{"compound": "YSc2InN4", "space_group": "I-4m2, No. 119", "method": "PBE0", "calculated smallest direct gap [eV]": 2.523}
{"compound": "W3MoO12", "space_group": "P4", "system": "-3% biaxial strain in the (100) plane", "method": "PBE0@PBE", "calculated smallest direct gap [eV]": 3.031}
{"compound": "Na2CaOF2", "space_group": "P4/mmm, No. 123", "system": "uniaxial [001] strain of -0.5%", "method": "PBE+D3", "calculated smallest direct gap [eV]": 2.165}
{"compound": "cubic SrF2", "system": "(110) in-plane biaxial strain of +2%", "method": "DFT (LDA)", "calculated smallest direct gap [eV]": 6.839}
{"compound": "SiGe", "space_group": "I-4m2, No. 119", "system": "uniaxial [110] strain of +3%", "method": "WC", "calculated smallest direct gap [eV]": 0.275}
{"compound": "CdI2-type HfSe2", "method": "rVV10", "calculated smallest direct gap [eV]": 1.352, "experiment": "smallest direct gap = 2.02 eV (1T, reflectivity)"}
{"compound": "perovskite KMgF3", "space_group": "Pm-3m", "method": "HSE06@PBE", "calculated smallest direct gap [eV]": 9.761}
{"compound": "CaLa2HfO6", "space_group": "P21/c, No. 14", "method": "r²SCAN+rVV10", "calculated smallest direct gap [eV]": 5.108}
{"compound": "Ga3AlN4", "space_group": "Pm, No. 6", "system": "(001) in-plane biaxial strain of -1%", "method": "PBE0@PBE", "calculated smallest direct gap [eV]": 4.226, "experiment": "Ga3AlN4 (alloy, P63mc): band gap = 3.95 eV (film, 106 nm, 300 K, spectroscopic ellipsometry)"}
{"compound": "Sn3S2Se4", "system": "atomically thin sheet", "method": "DFT-r2SCAN", "calculated smallest direct gap [eV]": 1.653}
{"compound": "In2AlN3", "space_group": "Immm, No. 71", "method": "HSEsol", "calculated smallest direct gap [eV]": 2.267}
{"compound": "InGaAl2N4", "space_group": "Pm", "system": "-0.75% uniaxial strain along [100]", "method": "DFT-PBEsol", "calculated smallest direct gap [eV]": 1.687}
{"compound": "LiNbO3-type LiTaO3", "method": "SCAN", "calculated smallest direct gap [eV]": 4.230, "experiment": "smallest direct gap = 4.9 eV (298 K)"}
{"compound": "NaCl-type SrSe", "method": "DFT (LDA)", "calculated smallest direct gap [eV]": 2.539, "experiment": "smallest direct gap = 4.47 eV (NaCl structure, 2 K, at X)"}
{"compound": "α-WO3", "space_group": "P4/nmm, No. 129", "method": "HSE06@PBE", "calculated smallest direct gap [eV]": 2.183, "experiment": "WO3 (P21/c): smallest direct gap = 3.5 eV (direct optical gap, photoelectrochemical)"}
{"compound": "ZrTi3O8", "space_group": "P2, No. 3", "system": "ε = +1.6% along [001], all other strain components zero", "method": "DFT-r2SCAN", "calculated smallest direct gap [eV]": 3.052}
{"compound": "InGaAlSb3", "space_group": "P3m1", "method": "mBJ", "calculated smallest direct gap [eV]": 0.511}
{"compound": "Cr4S3Se3", "space_group": "R3, No. 146", "system": "ε = +1.6% along [0001], all other strain components zero", "method": "DFT-PBE", "calculated smallest direct gap [eV]": 0.183}
{"compound": "Mo2SSeTe2", "space_group": "P3m1, No. 156", "system": "(0001) in-plane biaxial strain of +0.75%", "method": "PBE+D3(BJ)", "calculated smallest direct gap [eV]": 0.320}
{"compound": "NaLaScNbO6", "space_group": "C2/m", "system": "+2% uniaxial strain along [100]", "method": "DFT-r2SCAN", "calculated smallest direct gap [eV]": 3.590}
{"compound": "Zn6P3BrCl2", "space_group": "P31m, No. 157", "method": "HSE03", "calculated smallest direct gap [eV]": 0.372}
{"compound": "beta-Si3N4", "system": "(10-10) in-plane biaxial strain of +2%", "method": "DFT-PBE", "calculated smallest direct gap [eV]": 3.987, "experiment": "unstrained Si3N4 (c (cubic), Fd-3m): band gap = 4.8 eV"}
{"compound": "SiCO4", "space_group": "C2, No. 5", "system": "P = 2.5 GPa", "method": "LAK", "calculated smallest direct gap [eV]": 5.564}
{"compound": "Sb2STe2", "system": "sheet", "method": "PBE0@PBE", "calculated smallest direct gap [eV]": 1.815}
{"compound": "RbKCu2O4", "space_group": "Amm2, No. 38", "system": "(001) plane strained biaxially by +1.6%, remaining dimensions unchanged", "method": "DFT-PBEsol", "calculated smallest direct gap [eV]": 1.189}
{"compound": "Sr2MgGe2O7", "space_group": "P-421m, No. 113", "system": "ε = +1% along [001], all other strain components zero", "method": "DFT-PBE", "calculated smallest direct gap [eV]": 3.841}
{"compound": "weberite-type Y3TaO7", "space_group": "C2221, No. 20", "system": "+3.38% shear, axes [010] and [001]", "method": "GLLB-SC", "calculated smallest direct gap [eV]": 6.102}
{"compound": "MgCdS2", "space_group": "R-3m, No. 166", "method": "PBE+SOC", "calculated smallest direct gap [eV]": 1.584}
{"compound": "hexagonal WSi2", "method": "DFT-HSE06", "calculated smallest direct gap [eV]": 1.137}
{"compound": "BAlN2", "space_group": "P-4m2, No. 115", "method": "DFT-HSE06", "calculated smallest direct gap [eV]": 4.391}
{"compound": "PbMgO2", "system": "atomically thin sheet", "method": "PBE0@PBE", "calculated smallest direct gap [eV]": 4.161}
{"compound": "m-ZrO2", "method": "DFT-PBEsol", "calculated smallest direct gap [eV]": 3.627, "experiment": "smallest direct gap = 5.3 eV (monoclinic, electron energy loss spectroscopy)"}